PBE gives a film, in (001) orientation, of Fe2NiO3 (about 13 Å thick, with Cr for the outermost Fe) a theoretical VBM–CBM gap of 0.00 eV. HSE06@PBE gives rhombohedral Bi2SSeTe in R3m, No. 160 a theoretical VBM–CBM gap of 0.37 eV. PBE predicts that the orthorhombic CsLaSi4 (110) surface in C2221, No. 20 (6.7 Å film) has a theoretical VBM–CBM gap of 0.00 eV. revPBE predicts that the B2 ScCu (110) surface (4.6 Å film) has a theoretical VBM–CBM gap of 0.00 eV. Experiment gives bulk ScCu (CsCl type, Pm-3m) a band gap of 0 eV (a metal, no gap). PBEsol predicts that cubic perovskite MgRbF3 has a theoretical VBM–CBM gap of 6.73 eV. PBE0@PBE gives the rhombohedral ordered Mg0.5Zn0.5O (11-20) surface in R-3m, No. 166 (6.1 Å film) a theoretical VBM–CBM gap of 3.46 eV. When Mg0.5Zn0.5O (alloy) is measured, the band gap is 4.5 eV (film, metastable solid solution). r2SCAN gives the beta-AgAlO2 (010) surface (6.9 Å film) a theoretical VBM–CBM gap of 1.28 eV. In the lab, bulk AgAlO2 (Pna21) shows a band gap of 2.8 eV (powder). PBE gives orthorhombic ordered W0.2Mo0.8C in Amm2, No. 38 a theoretical VBM–CBM gap of 0.00 eV. PBE0@PBE gives a two-dimensional (2D) nanosheet of trigonal MoSeTe in P-3m1, No. 164 (3 layers) a theoretical VBM–CBM gap of 1.63 eV. LDA predicts that rhombohedral MgZr in R-3m, No. 166 has a theoretical VBM–CBM gap of 0.00 eV. r2SCAN predicts that the (100) surface of Cd4ZnS3Se2 in Imm2 (4.1 Å film) has a theoretical VBM–CBM gap of 2.56 eV. HSE06@PBE predicts that the monoclinic GaAlO3 (001) surface (22.2 Å film) has a theoretical VBM–CBM gap of 3.75 eV. Experiment gives GaAlO3 (alloy, R-3c) a band gap of 6.45 eV (film, XPS energy-loss onset). r2SCAN gives a two-dimensional (2D) nanosheet of Ga6Te3Se2S a theoretical VBM–CBM gap of 1.62 eV. PBE0@PBE gives orthorhombic ordered Ga0.6Al0.4As in Imm2, No. 44 a theoretical VBM–CBM gap of 1.98 eV. In the lab, Ga0.6Al0.4As (alloy, F-43m) shows a band gap of 1.92 eV (film, 296 K, band-edge photoluminescence peak energy, composition by AES). PBEsol+D3(BJ) predicts that rhombohedral ordered KO3Br0.5Cl0.5 in R3m, No. 160 has a theoretical VBM–CBM gap of 4.39 eV. PBEsol gives a two-dimensional (2D) nanosheet of Si3H (with Br for the outermost H) a theoretical VBM–CBM gap of 0.76 eV. HSE06@PBE gives the rhombohedral ordered Mg0.5Cd0.5Te (11-20) surface in R3m, No. 160 (11.4 Å film) a theoretical VBM–CBM gap of 2.47 eV. LDA gives the tetragonal ordered CoGa0.5Al0.5 (110) surface in P4/mmm, No. 123 (8.0 Å film) a theoretical VBM–CBM gap of 0.00 eV. rev-vdW-DF2 predicts that the rock salt YSb (110) surface (13.0 Å film) has a theoretical VBM–CBM gap of 0.00 eV. HSEsol predicts that a sheet of HfZrS4 in P2/m (1 layer) has a theoretical VBM–CBM gap of 1.83 eV. AM05 predicts that rhombohedral GeTi3O8 in R3m, No. 160 has a theoretical VBM–CBM gap of 3.60 eV. HSE06 predicts that the rutile GeO2 (100) surface (6.6 Å film) has a theoretical VBM–CBM gap of 3.93 eV. In the lab, bulk GeO2 (rutile, P42/mnm) shows a band gap of 4.68 eV (10 K, optical absorption). LDA predicts that GeSi5 in C2/m has a theoretical VBM–CBM gap of 0.26 eV. HSE06 gives a film, in (0001) orientation, of Al2O3 (about 9 Å thick, with Ga for the outermost Al) a theoretical VBM–CBM gap of 5.60 eV. r2SCAN predicts that the (001) surface of InTaS2Se2 in P21/c (6.3 Å film) has a theoretical VBM–CBM gap of 1.04 eV. PBE predicts that the (100) surface of CdSiO3 in C2/m (20.2 Å film) has a theoretical VBM–CBM gap of 2.05 eV. In experiments on bulk CdSiO3 (P21/c), the band gap is 5.1 eV (powder, 10 K, synchrotron UV-VUV luminescence excitation edge). LDA predicts that the (010) surface of PtNiSi2 in Pmn21 (5.4 Å film) has a theoretical VBM–CBM gap of 0.00 eV. PBE gives the theta-TaN (11-20) surface in P-6m2, No. 187 (7.4 Å film) a theoretical VBM–CBM gap of 0.00 eV. In the lab, bulk TaN (ε, hexagonal B35) shows a band gap of 0 eV (a metal, no gap). PBE+D3(BJ) gives the (11-20) surface of wurtzite InN in P63mc (3.6 Å film) a theoretical VBM–CBM gap of 1.05 eV. In experiments on bulk InN (wurtzite, P63mc), the band gap is 0.69 eV (0 K). LDA gives the tetragonal ZrGeTe (100) surface in P4/nmm, No. 129 (3.9 Å film) a theoretical VBM–CBM gap of 0.00 eV. Experimentally, bulk ZrGeTe (tetragonal ZrSiS-type (PbFCl-type), P4/nmm) has a band gap of 0 eV (metallic, no gap). HSE06 predicts that a two-dimensional (2D) nanosheet of monoclinic ordered Hf0.5Zr0.25Ti0.25S2 in P2/m, No. 10 (2 layers) has a theoretical VBM–CBM gap of 1.53 eV. HSE06@PBE predicts that monoclinic ordered BiSbSe1.5Te0.5S in Pm, No. 6 has a theoretical VBM–CBM gap of 0.20 eV.